Simulation summary

Q: What does GW (G₀W₀@LDA) give for zinc blende Si0.5Ge0.5 (F-43m) (+1% (001) biaxial strain, out-of-plane dimension fixed)?
A: The calculated bandgap energy is 0.9 eV.
As measured, Si0.5Ge0.5 (alloy, amorphous) has an optical gap of 1.43 eV (film, hydrogenated a-Si,Ge:H, about 50 at.% Ge, magnetron sputtered, Tauc plot).

Task: estimate the HSE06@PBE result for ordered GaSb0.5As0.5 (P-4m2).
Answer: calculated bandgap energy 0.9 eV
As measured, GaSb0.5As0.5 (alloy, F-43m) has a band gap of 0.81 eV.

Task: estimate the DFT-LDA result for PbGePAs (R3m) (at 2 GPa).
Answer: calculated bandgap energy 0.0 eV

Task: estimate the PBEsol0 result for wurtzite CdS.
Answer: calculated bandgap energy 2.4 eV
Experiment gives CdS (P63mc) a band gap of 2.4 eV (greenockite).

Task: estimate the HSE06@PBE result for KSrCO3F (P-6m2) (ε = +1.5% along [0001], all other strain components zero).
Answer: calculated bandgap energy 5.9 eV
In experiments on unstrained KSrCO3F (P-6m2), the optical gap is 6.36 eV (single crystal, UV transmission cut-off wavelength).

Task: estimate the HSE06@PBE result for ordered Mg0.25Zn0.75O (Cm).
Answer: calculated bandgap energy 3.1 eV
Experimentally, Mg0.25Zn0.75O (alloy, P63mc) has a band gap of 3.83 eV (film, optical absorption).

Q: What does DFT-LDA give for MgSc2O4 (I4/mmm)?
A: The calculated bandgap energy is 2.4 eV.

Q: What does GW (G₀W₀@PBE) give for cubic BaTiO3?
A: The calculated bandgap energy is 3.0 eV.
Experiment gives it a band gap of 3.41 eV (thermal gap from high-temperature equilibrium conductivity (above 600 C), conductivity minimum vs PO2).

Q: What does r2SCAN meta-GGA give for a sheet of PbBr2?
A: The calculated bandgap energy is 3.2 eV.

Q: What does GGA-PBEsol give for SrAlGeH (P3m1)?
A: The calculated bandgap energy is 0.5 eV.

Task: estimate the GGA-PBEsol result for ordered Sc0.5Ga0.5N (R-3m) (at 12 GPa).
Answer: calculated bandgap energy 1.4 eV

Q: What does GGA-PBE give for CoAgZn2 (P4/mmm) (biaxially strained by +1% in the (001) plane)?
A: The calculated bandgap energy is 0.0 eV.

Q: What does HSE06 hybrid DFT give for Ge3Si5 (Pmm2) (+4.5% biaxial strain in the (001) plane, other dimensions held) (remark: doubtful: the step to a band edge, which was taken from another method's bands, may not hold here)?
A: The calculated bandgap energy is 0.8 eV.

Task: estimate the r²SCAN+D3(BJ) result for TiSn2S5Se (P3m1).
Answer: calculated bandgap energy 0.4 eV

Q: What does GGA-PBEsol give for AlVC2 (P3m1) (biaxially strained by +1% in the (0001) plane)?
A: The calculated bandgap energy is 0.0 eV.

Task: estimate the GGA-PBE result for HfN (F-43m) (biaxially strained by +2% in the (110) plane).
Answer: calculated bandgap energy 0.0 eV
In experiments on unstrained HfN (Fm-3m), the band gap is 0 eV (a metal, no gap).

Task: estimate the optB88-vdW result for InGa3O6 (R3).
Answer: calculated bandgap energy 1.7 eV
As measured, (In0.25Ga0.75)2O3 (alloy) has a band gap of 4.55 eV (film).

Task: estimate the HSE06 hybrid DFT result for Ge2ZrTiO6 (Pmm2).
Answer: calculated bandgap energy 2.5 eV

Q: What does LAK give for InNbS4 (R-3m)?
A: The calculated bandgap energy is 0.0 eV.

Task: estimate the GW (G₀W₀@PBE) result for SrMg2N2 (P4mm) (-0.5% [100] uniaxial strain).
Answer: calculated bandgap energy 1.9 eV

Q: What does DFT-LDA give for ordered Cd0.75Zn0.25O (Cm)?
A: The calculated bandgap energy is 0.0 eV.
Measurements on Cd0.75Zn0.25O (alloy, Fm-3m) find an optical gap of 2.8 eV.

Task: estimate the GGA-PBE result for TiW2CN2 (Amm2).
Answer: calculated bandgap energy 0.0 eV

Task: estimate the GGA-PBEsol result for GeSi2N4 (Pm) (ε = +3% along [100], all other strain components zero).
Answer: calculated bandgap energy 3.4 eV

Q: What does LAK give for Ba2MgIrO6 (Fm-3m)?
A: The calculated bandgap energy is 0.6 eV.